Compound; Space group; System; Theory; Remark; V/N [Å3/atom]; experiment
Sn2FeBa3O9; P-3m1; uniaxially strained by +0.8% along [11-20]; PBEsol; -; 13.4; -
Sn8PtNi7; P-3m1; -; r2SCAN; -; 17.5; -
MoTa3N2; P3m1; (0001) plane strained biaxially by +3%; r2SCAN+SOC; -; 13.4; -
ordered In0.2Ga0.2Al0.6Sb; R3m; (0001) plane strained biaxially by +3%; HSE06; -; 31.8; -
AlScMgTe4; I-4; -; PBEsol; -; 33.2; -
Pt2VTa5; P-4m2; -; r2SCAN; -; 16.8; -
N-Nb2O5; C2/m; -; MACE-MPA-0 (machine-learned potential); -; 14.9; Nb2O5 (C2/c): volume = 11.91 Å³/atom (diffraction)
W; Fd-3m; +1.5% biaxial strain in the (001) plane; PET-OMat-S (machine-learned potential); -; 17.0; unstrained W (Im-3m): volume = 15.85 Å³/atom (diffraction)
iridium monoboride (IrB); Cmcm; -; PBEsol+D3(BJ)+SOC; -; 10.7; -
Co5RuMo2; Amm2; -; r2SCAN; doubtful: a missing or small moment may come from starting with too little spin, or none; 11.7; -
Zr3GeAs; Cmcm; -; PET-OMAD-S (machine-learned potential); -; 20.6; -
Bi3SbO2S4; Cm; under 4.5 GPa pressure; SevenNet-l3i5 (machine-learned potential); -; 20.5; -
UKF6; R-3; -; LDA+U; -; 14.4; -
ordered HgSn0.5Si0.5As2; Fmm2; -; PBEsol; -; 26.1; -
Al4Ni2CoIr; Fmmm; -; PET-OMat-S (machine-learned potential); -; 12.5; -
GaK2BSe4; Ama2; -; PET-MAD-S 1.6 (machine-learned potential); -; 28.0; -
tellurium (Te); P41; -; rev-vdW-DF2; -; 33.5; Te (P3121): volume = 33.94 Å³/atom (diffraction)
AlFe2Cr; F-43m; -; SevenNet-0 (machine-learned potential); -; 12.3; -
Al6PAs5; R3; -; LC-ωPBE; -; 21.8; -
Pb2La4O; I4/mmm; uniaxially strained by -2.4% along [100]; PBEsol; -; 28.9; -
ordered In0.2Ga0.8P0.4As0.6; Imm2; (001) plane strained biaxially by -4.5%; GFN1-xTB (tight binding); -; 22.5; -
CdPb3SSe3; P4mm; -; WC; -; 26.8; -
Mg2SiS4; P-3m1; uniaxially strained by +1% along [11-20]; PET-OMat-S+D3(BJ) (machine-learned potential); -; 19.5; -
Ga4Se3S; Cm; Cm order with 50% unlike pairs; r2SCAN+D3(BJ); -; 23.8; -
UAu2Sn; R-3m; +2.25% uniaxial strain along [1-100]; PBEsol; -; 21.0; unstrained UAu2Sn (Fm-3m): volume = 21.10 Å³/atom (diffraction)
L12 SnPd3; Pm-3m; -; LDA; -; 15.3; volume = 15.71 Å³/atom (diffraction)
AgNiAs; F-43m; -; optB88-vdW; -; 17.1; -
IrBa3O6; C2/m; (010) plane strained biaxially by +2.4%; MACE-MPA-0 (machine-learned potential); -; 18.0; -
SnPb3Te4; C2/m; (001) plane strained biaxially by +0.5%; r2SCAN; -; 34.5; -
cubic perovskite NiTlF3; -; -; HSE06; not the ground state; 14.0; -
NbTi2VO8; Cmm2; -; r2SCAN; -; 10.7; -
Pd3Cu5Co; Imm2; under 5 GPa pressure; PBEsol; -; 12.1; -